With r2SCAN+rVV10, we obtain for Cs1 S2 Se1 Sn1 (#2) an atomic volume of 31.1 Å3/atom.
Calculations on antiperovskite Ni3CdN with r2SCAN yield an atomic volume of 11.1 Å3/atom. When it is measured, the volume is 11.40 Å³/atom (diffraction).
Calculations on Ni2 S2 Tl1 (#139) (spin-restricted) with r2SCAN yield an atomic volume of 18.2 Å3/atom. Measurements on Ni2 S2 Tl1 (I4/mmm) find a volume of 18.36 Å³/atom (diffraction).
With r2SCAN, we obtain for As2 Mn2 Nb1 Ni1 (#26) an atomic volume of 14.5 Å3/atom.
Calculations on Cd1 Zn2 Zr2 (#139) with r2SCAN yield an atomic volume of 18.6 Å3/atom.
Calculations on Sc5ZrCu4 (P4/mmm) with r2SCAN yield an atomic volume of 18.3 Å3/atom.
With r2SCAN, we obtain for Ba1 Bi1 Ca1 O6 Sb1 (#16) an atomic volume of 14.8 Å3/atom.
With PBEsol, we obtain for TaMoN (P4/nmm) an atomic volume of 12.1 Å3/atom. Experiment gives it a volume of 12.34 Å³/atom (diffraction).